Within DFT-HSE06, SrGe2Te3 in P-3m1 is found to have a theoretical lowest direct bandgap of 1.587 eV, a directionally averaged hole effective mass (harmonic mean) of 0.515 m_0, a polycrystalline shear modulus in the Voigt-Reuss-Hill approximation of 32.10 GPa, a Young's modulus E in the Hill approximation of 77.91 GPa, an elastic stiffness constant C<sub>11</sub> of 83.69 GPa and an elastic stiffness constant C<sub>12</sub> of 16.44 GPa. PbLaZnNbO6 in R3 was studied in DFT-HSE06, where its theoretical lowest direct bandgap equals 4.403 eV. CS14 in R-3m (at 3 GPa) was studied in HSE06+D3(BJ), where its theoretical lowest direct bandgap equals 3.236 eV. Within GW (G0W0@LDA), GaSH in P1 is found to have a theoretical lowest direct bandgap of 3.623 eV. N in Immm, #71 (at 1.5 GPa) was studied in HSE06+D3, where its theoretical lowest direct bandgap equals 9.465 eV and its optical transition energy (median) equals 13.64 eV. Experimentally, N2 (Pa-3) has an optical gap of 8.5 eV (film, 6 K, VUV absorption). Within LAK, Cd<sub>2</sub>Ge<sub>3</sub>O<sub>8</sub> in C2/m, #12 (-2.4% uniaxial strain along [100]) is found to have a theoretical lowest direct bandgap of 2.727 eV. Within DFT-HSE06, HfTi<sub>3</sub>Si<sub>2</sub>C<sub>6</sub> in P3m1, #156 (+1.6% uniaxial strain along [11-20]) is found to have a theoretical lowest direct bandgap of 1.463 eV. Within sX-LDA, MgCd<sub>3</sub>Zn<sub>2</sub>Se<sub>6</sub> in Cm, #8 (-0.5% biaxial strain in the (001) plane) is found to have a theoretical lowest direct bandgap of 1.697 eV.